Calculated properties

| compound | space group | method | result | lab value |
|---|---|---|---|---|
| silver(II) fluoride (AgF2) | I4/mcm, no. 140 | DD-r2SCANH with spin-orbit coupling | computed band gap 2.1 eV | AgF2 (alpha-AgF2, Pbca): band gap = 2.2 eV (ceramic, spectroscopic ellipsometry) |
| Ba2CaPoO6 | Fm-3m | r2SCANh | net magnetic moment 0.0 μB per atom | - |
| NiPdF4 | I4_1md, no. 109 | r2SCAN+U | density 5.31 g/cm³; energy above competing phases 22 meV/atom | - |
| jeppeite (potassium hexatitanate) | C2/m, no. 12 | r2SCAN+rVV10 | volume 13 Å³ per atom | volume = 12.73 Å³/atom (diffraction) |
| FeBrF2 | P4/nmm, no. 129 | r2SCAN+rVV10 | largest atomic moment 3.78 μB; magnetisation 0.00 T; lead of parallel spins over the best other order -163 meV per magnetic atom | - |
| YZr5Pb2Se | Amm2, no. 38 | r2SCAN | bulk modulus 103 GPa | - |
| Li2ZnSiSe4 | I-4 | HSE06 | computed least direct gap 3.75 eV; density 3.82 g/cm³; energy above competing phases -8 meV/atom | - |
| KLaO2 | P6_3/mmc, no. 194 | r2SCAN | density 4.86 g/cm³; energy above competing phases 128 meV/atom; cohesive energy 5.35 eV/atom | KLaO2 (α-NaFeO2 type, R-3m): density = 4.72 g/cm³ (X-ray density) |
| BC2P | I-42d, no. 122 | HSE06 | computed least direct gap 2.43 eV | - |
| K4Au2O | I4/mmm, no. 139 | r2SCAN | volume 32 Å³ per atom | - |
| vanadium(III) oxybromide (VOBr) | R-3m, no. 166 | r2SCAN+rVV10 | computed band gap of a free layer 1.18 eV | - |
| thallium(III) fluoride (TlF3) | Pnma, no. 62 | PET-OMAD, Reuss's bound at 300 K (on a structure that the potential relaxed and DFT didn't) | Reuss bulk modulus at 300 K by a learned potential 48 GPa | - |